Simulation summary

NbV2Si (space group Ama2) / DFT (r2SCAN) / compression modulus: 196 GPa
Sc5HfCu4 (space group P4/mmm) / PET-OMat-S (machine-learned potential) / compression modulus: 83 GPa
Sc4ZrFe5 (space group P4/mmm), at 6 GPa / DFT (r2SCAN) / compression modulus: 116 GPa
Y2Al3 (space group Cmcm) / DFT (r2SCAN) / compression modulus: 71 GPa
cubic dilithium sulfide / DFT (PBEsol) / compression modulus: 42 GPa [measured: bulk modulus = 41 GPa]
ScCu$_2$TaO$_6$ (space group R3) / DFT (PBEsol) (remark: doubtful) / compression modulus: 185 GPa
Mg$_2$AgAlTe$_4$ (space group I$\bar{4}$2m) / DFT (r2SCAN) / compression modulus: 42 GPa
Rh$_3$Ag$_2$In (space group P4/mmm) / DFT (r2SCAN) / compression modulus: 160 GPa